Simulation summary

Na2NiF5 in #12 | PBE+U | atomic volume 12.8 Å³ per atom
FeLa2BiO6 in #148, uniaxial strain ε = -1.6% along [1-100] | MACE-MPA-0 (machine-learned potential) | strain energy Es 1.329 meV atom⁻¹ | σ (uniaxial, tension positive) -1.749 GPa
HfSnO4 in #13 | PBE (remark: doubtful) | calculated bandgap energy 3.19 eV
GaAlP2 in P3m1, -3% uniaxial strain along [11-20], other dimensions held | r2SCAN (remark: without LO-TO splitting) | top zone-centre optical mode 459 cm-1
ordered HfS1.5Se0.5 in #156, P = 8 GPa | PET-OMAD-S+D3(BJ) (machine-learned potential) | atomic volume 18.4 Å³ per atom
BaMnSb2 in I4/mmm, +1.5% uniaxial strain along [110] | r2SCAN | atomic volume 31.2 Å³ per atom; vs measured: unstrained BaMnSb2 (I4/mmm): volume = 31.22 Å³/atom (diffraction)
ScGaO3 in #194 | rSCAN (remark: doubtful: it includes the strain energy of another functional's geometry) | relative energy E_rel (reference: C2/m structure) -82.39 meV atom⁻¹
Nb3MoS8 in Cm | LDA | average DOS within approximately ±0.4 eV of the Fermi level 0.519 states/eV per atom